Formula	Space group	System	Method	Remark	Result	experiment
orthorhombic Au₂PbSb₂	No. 63	-	DFT-LDA	doubtful: it includes the strain energy of another functional's geometry	E_f 0.31 eV atom⁻¹	-
alpha-quartz silica	No. 154	[0001] axis strained uniaxially by -3.6%	non-SCC DFTB (tight binding)	-	volume 11.9 Å³ per atom	unstrained SiO2 (P3121): volume = 12.58 Å³/atom (diffraction)
rhombohedral ordered Si₀.₅Sn₀.₅	No. 160	-1% (0001) biaxial strain	DFT (PBE)	-	density of electronic states g(E) within roughly 0.2 eV on either side of the Fermi level 0.111 states/eV per atom; average in-plane stress (σ_xx + σ_yy)/2 (tensile > 0) -1.141 GPa	-
rhombohedral ordered Ge₁.₅Si₁.₅N₄	No. 146	same cell size and shape as Hf₃Si₃N₈	DFT (PBE)	-	mean nearest-neighbor separation 1.802 Å; average Ge-site bond length (4 nearest neighbors) 1.943 Å	-